- triclinic BaAg2GeSSe3 (space group P1): GW (G0W0 from r²SCAN) theoretical band gap 1.29 eV
- monoclinic Ir2Hg5 (space group C2/m), on the lattice of Ir2Ag5: HISS theoretical band gap 0.00 eV
- 2H delafossite YCuO2, -0.5% biaxial strain in the (0001) plane: AM05 theoretical band gap 2.72 eV; vs measured: unstrained YCuO2 (phase not stated): optical gap = 3.5 eV
- orthorhombic SiSSe (space group Ima2), -1% biaxial strain in the (010) plane: B1WC theoretical band gap 3.52 eV
- cubic CaScZn4 (space group F-43m): hybrid DFT (HSE06) theoretical band gap 0.00 eV
- monoclinic Ca4Pt (space group P2/m): hybrid DFT (HSE06) theoretical band gap 0.00 eV
- L12 NbRh3, -3% biaxial strain in the (110) plane: HSE12 theoretical band gap 0.00 eV
- hexagonal TaRu3 (space group P63/mmc): hybrid DFT (HSE06) theoretical band gap 0.00 eV
- orthorhombic La4Pt4SbP3 (space group Imm2): DFT (r2SCAN) theoretical band gap 0.00 eV
- trigonal LaZrCo2Si2 (space group P-3m1), -3% biaxial strain in the (0001) plane, other dimensions held: DFT (LDA) theoretical band gap 0.00 eV
- triclinic NSe2O (space group P-1): PBEsol+D3(BJ) theoretical band gap 0.97 eV
- chalcopyrite CuGaSe2, +0.5% biaxial strain in the (100) plane: r²SCAN+D4 theoretical band gap 0.61 eV; vs measured: unstrained CuGaSe2 (chalcopyrite, I-42d): band gap = 1.7 eV (direct)
- trigonal InAl3N4 (space group P3m1): evGW0@PBEsol theoretical band gap 2.80 eV
- orthorhombic BeCd2HgSe4 (space group Pmm2): DFT (r2SCAN) theoretical band gap 0.84 eV
- trigonal AgAlSe2 (space group P3m1): hybrid DFT (HSE06) theoretical band gap 1.87 eV; vs measured: AgAlSe2 (I-42d): band gap = 2.55 eV
- Ruddlesden-Popper Sr2TiO4 (space group I4/mmm), +1.5% biaxial strain in the (110) plane: AM05 theoretical band gap 2.02 eV; vs measured: unstrained Sr2TiO4 (I4/mmm): band gap = 3.25 eV (powder, photoelectrochemical photocurrent spectrum)